Calculated properties

* triclinic Ru2O2F5 in P-1: r2SCAN volume 13.8 Å³/atom
* rhombohedral MgGa2N2 in R-3m: r2SCAN volume 11.6 Å³/atom
* orthorhombic LaMn2Ni3 in Cmmm: r2SCAN volume 15.7 Å³/atom
* monoclinic Ba3YPd4 in P21/m: r2SCAN volume 28.5 Å³/atom
* monoclinic TaRe2Rh3 in P2/c: r2SCAN volume 14.5 Å³/atom
* tetragonal YBi2Cu3O4Cl in P4mm: r²SCAN+rVV10 volume 15.6 Å³/atom
* monoclinic Ti2Al3 in C2/m: PBEsol volume 15.7 Å³/atom
* rhombohedral YHfPd6 in R-3m: r2SCAN volume 16.4 Å³/atom
* orthorhombic YGe in Pnma: r2SCAN volume 22.7 Å³/atom
* Li2Sr2ScGaN4 in P21: r2SCAN volume 13.9 Å³/atom
* orthorhombic TaVCo in Amm2: r2SCAN volume 13.8 Å³/atom
* monoclinic LiCuP2O6 in C2/c: r2SCAN volume 11.0 Å³/atom
* trigonal Tl2Sc2Hf2N3 in P-3m1, no spin: r2SCAN volume 15.6 Å³/atom
* rhombohedral Pd2CuAg in R-3m: r²SCAN+rVV10 volume 14.4 Å³/atom
* GaTaO4 in Pbcn: r2SCAN volume 10.6 Å³/atom
* GaAlC2H6Te2 in P2: r2SCAN volume 16.7 Å³/atom
* tetragonal Ag8ReP7N16 in P-4: r²SCANh volume 11.4 Å³/atom
* Li2PbO3 in C2/c: r2SCAN volume 10.7 Å³/atom
* monoclinic GeNbO3F in P21/c: r²SCAN+rVV10 volume 13.7 Å³/atom
* ScNiP in Pnma: r2SCAN volume 13.8 Å³/atom
* orthorhombic Sr2TaN3 in Cmcm: r2SCAN volume 16.1 Å³/atom; vs lab value: Sr2TaN3 (C2/c): volume 17.68 Å³/atom (diffraction)
* monoclinic CdZnAlAsSe2 in P2: r2SCAN volume 24.7 Å³/atom
* LiSbS2 in Pnma: r2SCAN volume 22.4 Å³/atom
* monoclinic NbMo3O11 in Cm: r²SCAN+rVV10 volume 13.8 Å³/atom
* monoclinic TiTa2N4 in C2/m: r2SCAN volume 11.3 Å³/atom
* orthorhombic Li2PbTeO6 in Pnn2: r²SCAN+rVV10 volume 11.4 Å³/atom
* GaSn3I5BrCl3 in P-3: HSE06+D3 volume 36.4 Å³/atom
* tetragonal K2MgNiCu3F2 in P4/nmm: r2SCAN volume 15.8 Å³/atom
* rhombohedral Mn3Fe10Au3N14 in R-3m: r2SCAN volume 10.9 Å³/atom
* triclinic Ni3GeV4O16 in P-1: r²SCAN+U volume 11.3 Å³/atom
* Ag15ZnTiP15N32 in I-4: r²SCANh volume 11.1 Å³/atom
* tetragonal Zr4Ta2Pd16Ga7 in P4/mmm: r2SCAN volume 15.9 Å³/atom